BiI₆Sb, atomically thin sheet, +2% uniaxial strain along a shortest lattice vector, other dimensions held by LDA (remark: doubtful) -> direction-averaged hole mass mh (harmonic mean) 1.525 m_e
NbO₆Sr₂Zr (P4/mmm, #123), at 6 GPa by PBE -> calculated E_gap 0.0 eV
AsIn₂P (P3m1, #156) by GFN1-xTB (tight binding) -> stiffness matrix element C44 14.99 GPa, ν (Hill average) 0.354, hardness (Vickers, empirical estimate) 2.955 GPa, aggregate compressional wave velocity VP 4.117 km s⁻¹, isotropic aggregate VS 1.957 km s⁻¹, Debye characteristic temperature from elastic data 217.8 K
Co₈Ge₅Si₃ (R3, #146), at 6 GPa by PET-MAD-S 1.6 (machine-learned potential) -> cell volume per atom 11 Å³ per atom
AlInSb₂ (Pmn2₁, #31), -1.5% biaxial strain in the (100) plane by SevenNet-l3i5 (machine-learned potential) -> lowest q = 0 optical phonon frequency ν_opt (minus sign if imaginary) 29.93 cm-1
B₂CrIrV (Cmcm, #63) by PBE -> cell volume per atom 10 Å³ per atom
Mo₃S₇TeW (P3m1, #156), +1% biaxial strain in the (0001) plane by PBE+D3(BJ) -> relative change in the (0001) interplanar spacing -0.328 %
BiLi₂PPb (P4mm, #99) by PBE (remark: doubtful: it includes the strain energy of another functional's geometry) -> heat of formation -0.2 eV/atom
Al₃AsP₂ (P3m1, #156) by PET-OMat-S (machine-learned potential) -> cell volume per atom 22 Å³ per atom
AuMn₂NiSb₂ (R3m, #160) by PET-OMat-S (machine-learned potential) -> heat of formation -0.1 eV/atom
Se₄SnTa (P-3m1, #164), -1.5% biaxial strain in the (0001) plane by PBE+D3(BJ) -> density of states within about 0.2 eV of the Fermi energy 0.315 states/eV per atom, elastic strain energy 5.054 meV atom⁻¹, average in-plane normal stress (+ tensile, − compressive) -2.327 GPa
Ge₈NbTa₂W (Pmmm, #47) by PET-OMAD-S (machine-learned potential) -> heat of formation -0.2 eV/atom
LiCu3 (I4/mmm), -1.5% biaxial strain in the (110) plane by PBEsol -> density of states within about 0.2 eV of the Fermi energy 0.305 states/eV per atom, mean Fermi speed 8.865 10⁵ m/s
MgZnO2 (R3m), at 4 GPa by PBEsol -> volume change -2.792 %
NiCu2Al (R-3m), +1.5% uniaxial strain along [0001] by EAM (force field) -> cell volume per atom 13 Å³ per atom
BaO₆SrZr₂ (Imm2, #44) by PBE+U -> effective mass of electrons 0.65 m_e
MoS₂Se₂W (P-6m2, #187), -0.75% uniaxial strain along [1-100] by PBE+D3(BJ) (remark: doubtful) -> static dielectric constant 13
As₄S₃Se₃, atomically thin sheet, -1% uniaxial strain along a shortest lattice vector by PBE (remark: doubtful) -> lattice parameter a 4.488 Å
ilmenite sodium antimonate (R-3, #148), -1% biaxial strain in the (0001) plane by PBEsol (remark: without LO-TO splitting) -> highest-frequency Γ mode without LO–TO splitting 655 cm-1
Al3As2Sb (Cm) by LDA -> calculated direct gap Eg,dir 0.500 eV
cubic HfO2 (Fm-3m) by PBE -> heat of formation -3.4 eV/atom [measured: HfO2 (phase not stated): formation enthalpy = -3.92 eV/atom (298 K)]
GeO₇SnY₂ (Cm, #8), -1.5% biaxial strain in the (010) plane by HSE06@PBE -> calculated direct gap Eg,dir 5.135 eV
Cu₂MgO₄ (I4₁/a, #88), at 3 GPa by WC -> direction-averaged hole mass mh (harmonic mean) 2.761 m_e
In₂SSe, atomically thin sheet, +1% uniaxial strain in its plane, at right angles to a shortest lattice vector by LDA -> effective mass of electrons 0.20 m_e
selenium (P3₁21, #152) by r2SCAN (remark: doubtful: it relaxed to a cell whose proportions differ from the given one's by over 8%) -> bulk elastic modulus 14 GPa [measured: bulk modulus = 7.9 GPa (hexagonal, piston displacement)]
CCrNTi (R3m, #160), -2% biaxial strain in the (0001) plane by optB88-vdW (remark: doubtful) -> net magnetization 0.3 μ_B/atom
Cd₂SSe (P3m1, #156), -0.5% biaxial strain in the (0001) plane by PBEsol -> effective mass of electrons 0.07 m_e
Hf₂SSe₃, atomically thin sheet, +1.5% biaxial strain in its plane by PBE -> elastic strain energy 4.657 meV atom⁻¹, mean in-plane stress (σxx + σyy)/2 (negative in compression) 1.192 N/m
GePd₅PtSi₂ (Amm2, #38), on the lattice of Pd5NiGeSi2 by PBE -> calculated E_gap 0.0 eV
C₄CoSc₃ (Immm, #71), -1% uniaxial strain along [100] by r2SCAN -> lattice parameter a 3.406 Å, b 4.334 Å, cell parameter along the c axis 11.97 Å, density 4.546 g/cc, mean nearest-neighbor separation 1.870 Å, shortest bond length from Sc to its first coordination sphere 2.361 Å [measured: C4CoSc3 (high-temperature orthorhombic, Immm): a = 3.395, b = 4.375, c = 11.997 Å (single crystal, 300 K, single-crystal X-ray diffraction, on the paper's own axes)]
Ge₅Si₃ (Cm, #8), +1.5% uniaxial strain along [100] by GFN1-xTB (tight binding) -> cell volume per atom 24 Å³ per atom
InGa2Al3P6 (Pm) by r2SCAN -> P-site bond length averaged over the 4 nearest neighbours 2.400 Å